LaAgZnAs2 (P3m1) was studied in DFT-HSE06, where its computed Eg equals 0.76 eV.

Within r2SCAN+rVV10, cubic BAs (F4̄3m, #216) is found to have a volume of 13.6 Å^3/atom. Experiment gives BAs (F-43m) a volume of 13.63 Å³/atom (diffraction).

hexagonal Pd₂BiPo (P6̄m2, #187) was studied in G₀W₀@r2SCAN, where its G0W0 electron lifetime at 2 eV equals 8.1 fs, its G0W0 electron inelastic mean free path at 2 eV equals 6.5 nm, its G0W0 electron inelastic mean free path at 5 eV equals 2.2 nm, its inelastic lifetime τ of 2 eV holes in the G0W0 approximation equals 9.0 fs and its G0W0 hole inelastic mean free path at 2 eV equals 2.3 nm.

cubic BaTaO₃ (Pm3̄m, #221) was studied in DFT-r2SCAN, where its ΔEf equals -3.14 eV atom⁻¹.